MnRuP (P-62m): theory against experiment

Bulk modulus: calculated: r²SCAN 195 GPa | lab: 158 GPa (hexagonal Fe2P-type, powder, 300 K, high-pressure synchrotron XRD)